orthorhombic LaTaO4 (Cmc21), +1% (001) biaxial strain by PET-MAD-S 1.6+D3(BJ) (machine-learned potential) -> volume 14 Å³/atom; vs experiment: unstrained LaTaO4 (Cmc21): volume = 13.70 Å³/atom (diffraction)
1T-PtSe2 (P-3m1) by r2SCAN+D3(BJ) (remark: doubtful: it relaxed to a cell whose proportions differ from the given one's by over 8%) -> volume 21 Å³/atom; vs experiment: volume = 20.18 Å³/atom (diffraction)
chalcopyrite CuGaSe2 (I-42d), -1.6% biaxial strain in the (001) plane by SevenNet-0 (machine-learned potential) -> volume 22 Å³/atom; vs experiment: unstrained CuGaSe2 (I-42d): volume = 21.76 Å³/atom (293 K, diffraction)
orthorhombic H2MnFeO4 (Pmc21), under an applied pressure of 2 GPa by PBEsol -> volume 8 Å³/atom
WMoAl10 (P312), -0.5% uniaxial strain along [11-20] by PBE -> volume 15 Å³/atom
orthorhombic KY2CuS4 (Cmcm), -1% (001) biaxial strain by PET-OMAD-S+D3(BJ) (machine-learned potential) -> volume 21 Å³/atom; vs experiment: unstrained KY2CuS4 (Cmcm): volume = 22.50 Å³/atom (diffraction)
hexagonal TaTe2 (P63/mmc) by PBE+D3(BJ) -> volume 25 Å³/atom; vs experiment: TaTe2 (C2/m): volume = 26.32 Å³/atom (diffraction)
tetragonal Ca2TiCrO6 (P4/mmm), under an applied pressure of 12 GPa by PBE -> volume 11 Å³/atom
rhombohedral ordered In0.4Ga0.6P (R3m) by PBEsol -> volume 22 Å³/atom
γ-Ge3N4 (Fd-3m) by PET-OMAD-S (machine-learned potential) -> volume 10 Å³/atom
MgO (Fm-3m), +0.8% biaxial strain in the (111) plane by rigid-ion Morse (force field) -> volume 10 Å³/atom; vs experiment: unstrained MgO (Fm-3m): volume = 9.34 Å³/atom (diffraction)
cubic Y2CaSe4 (Fd-3m) by PET-OMAD-S (machine-learned potential) -> volume 30 Å³/atom
HfZr2SnTe8 (Cm) by PBE+D3(BJ) -> volume 29 Å³/atom
tetragonal La2MoFePb2 (P-4m2) by SevenNet-0 (machine-learned potential) -> volume 26 Å³/atom
α-AlF3 by PBE -> volume 12 Å³/atom; vs experiment: volume = 10.92 Å³/atom (diffraction)
MgSe2 (P63/mmc) by r2SCAN -> volume 25 Å³/atom
fluorite MgF2 (Fm-3m) by r2SCAN+D3(BJ) -> volume 10 Å³/atom; vs experiment: MgF2 (P42/mnm): volume = 10.88 Å³/atom (diffraction)
rhombohedral ZnSiN2 (R3m), +0.8% (0001) biaxial strain by PBE -> volume 11 Å³/atom
trigonal InGa3TeSe3 (P3m1), under an applied pressure of 1.5 GPa by MACE-MPA-0+D3(BJ) (machine-learned potential) -> volume 26 Å³/atom
tetragonal Cs2CoO2 (I4/mmm) by PBEsol -> volume 26 Å³/atom
spinel Sn3N4 (Fd-3m) by PET-OMAD-S (machine-learned potential) -> volume 13 Å³/atom
GaBP2 (P-4m2), at 5 GPa by PBEsol -> volume 15 Å³/atom
Cs2InGaSe4 (I-42m) by MACE-MPA-0 (machine-learned potential) -> volume 34 Å³/atom
tsumoite (BiTe) by r2SCAN+D4 -> volume 35 Å³/atom; vs experiment: volume = 33.89 Å³/atom (diffraction)